Calculated properties

DFT-LDA predicts that trigonal Mo3N4W (P-3m1) (-2% uniaxial strain along [1-100]) has a calculated bandgap energy of 0.00 eV.

DFT-LDA gives rhombohedral N5V3Zr2 (R-3m) a calculated bandgap energy of 0.00 eV.

GGA-PBE gives orthorhombic Co2O3Sr (Cmmm) (+0.8% biaxial strain in the (010) plane) a calculated bandgap energy of 0.00 eV.

HSE06@PBE predicts that monoclinic Al3GaP4 (Cm) (+2.4% uniaxial strain along [010]) has a calculated bandgap energy of 2.14 eV.

HSE gives ZrPtS4 (P2/m) a calculated bandgap energy of 1.28 eV.

When unstrained O3Sc2 (Ia-3) is measured, the band gap is 5.7 eV. r²SCAN predicts that monoclinic O3Sc2 (C2/m) (on the lattice of In2O3) has a calculated bandgap energy of 4.34 eV.

Measurements on Ge2SSe (alloy, Pnma) find a band gap of 1.28 eV (optical absorption). GW (G0W0 from PBE) predicts that Ge2SSe (Pmn21) has a calculated bandgap energy of 1.10 eV.

In the lab, HgSe (F-43m) shows a band gap of 0.0 eV (zero-gap material). r2SCAN+D3(BJ) predicts that cinnabar-phase HgSe (P3121) has a calculated bandgap energy of 0.00 eV.

GGA-PBEsol predicts that tetragonal Al2MgO6Ti (P4/mmm) has a calculated bandgap energy of 0.46 eV.

r2SCAN+rVV10 gives cubic GePb (F-43m) (+1.6% uniaxial strain along [111]) a calculated bandgap energy of 0.00 eV.

As measured, unstrained SiO2 (phase not stated) has a band gap of 9.0 eV (indirect). HSE06@PBE predicts that coesite (SiO2) (C2/c) (+1.5% biaxial strain in the (001) plane) has a calculated bandgap energy of 7.56 eV.

GW (G0W0 from PBE) predicts that WMoSSe3 (P3m1) (+2% biaxial strain in the (0001) plane, other dimensions held) has a calculated bandgap energy of 1.15 eV.